Crystal  Symmetry  Case  Theory  Remark  Volume [Å³ per atom]  measured
intermetallic ZrRuIr6  P4/mmm  -  HSE  -  14.6  -
Sn6SiO8  F-43m  -  HSE  -  18.6  Sn6SiO8 (P63mc): volume = 18.77 Å³/atom (diffraction)
ZnInAsSe  R3m  -  GGA-PBEsol  -  25.4  -
intermetallic Rb2SrMgBi2  P-4m2  -  GGA-PBEsol  -  40.3  -
NaLiZnGeSe4  Pc  -  vdW-DF3-opt2  -  25.5  -
intermetallic IrRhZnSn  F-43m  -  HSE  -  15.0  -
PbTiO3  P21/m  -  PET-OMAD-S (machine-learned potential)  -  15.4  PbTiO3 (P4mm): volume = 12.62 Å³/atom (298 K, diffraction)
B2 NiAl  Pm-3m  uniaxially strained by -2% along [110]  mBEEF  -  11.5  unstrained NiAl (Pm-3m): volume = 11.96 Å³/atom (diffraction)
InHCl  I4/mmm  pressurized to 6 GPa  GGA-PBEsol  doubtful: two programs disagree under PBEsol  17.8  -
In3GaSb4 (indium gallium antimonide)  R-3m  -  r²SCAN  -  27.0  -
Ba4PtP (barium platinum phosphide)  P2/m  (010) in-plane biaxial strain of +0.5%  r²SCAN  -  49.2  -
RbPtO6Cl  P312  uniaxially strained by -0.5% along [0001]  SevenNet-0 (machine-learned potential)  -  15.3  -
NbNi2Si2 (niobium nickel silicide)  I4/mmm  -  GGA-PBEsol  -  12.7  -
YAgSn2S4 (yttrium silver tin sulfide)  P2/m  -  r²SCAN  -  23.1  -
intermetallic BaAuSn3  I4mm  -  AM05  -  27.8  volume = 27.75 Å³/atom (293 K, diffraction)
GeHf2Te3  P-3m1  -  optB88-vdW  -  27.4  -
K5LiO2Po  P4/mmm  -  PET-MAD-S 1.6 (machine-learned potential)  -  29.0  -
V2PdSi2 (vanadium palladium silicide)  Immm  -  MS1  -  13.6  -
Sr4BeCdP2As2  Pm  -  MACE-MPA-0 (machine-learned potential)  -  28.6  -
NaAlSe2 (sodium aluminum selenide)  C2/c  (001) in-plane biaxial strain of -0.8%  r2SCAN-L  -  24.3  -
CoCuAl4  R-3m  -  EAM (force field)  -  16.9  -
intermetallic AuAg2In  P4/mmm  -  MS0  -  17.8  -
ScNiAs (scandium nickel arsenide)  F-43m  (001) in-plane biaxial strain of -0.5%  AM05  -  15.9  -
In3AsS2Se4  Cm  -  HSE06+D3(BJ)  -  22.7  -
intermetallic Ti4Fe  I4/m  pressurized to 6 GPa  GGA-PBEsol  -  14.2  -
pyrochlore Lu2Ti2O7  Fd-3m  uniaxially strained by -1% along [001]  r²SCAN  -  11.3  -
Nb2CuCS2  P3m1  (11-20) in-plane biaxial strain of -1.5%  GGA-PBEsol  -  14.0  -
Ir4P4Te3S  R3  (0001) in-plane biaxial strain of -3%  HSE  -  16.8  -
Sc4GeO8  C2/m  -  r²SCAN  -  11.9  -
ScPtGa  P63/mmc  -  r2SCAN+SOC  -  17.0  -
Sn3Si2 (tin silicide)  Imm2  uniaxially strained by +1% along [010]  GFN1-xTB (tight binding)  -  28.6  -
Cu2GaAsSe4  I-42m  -  r2SCAN+rVV10  -  22.8  -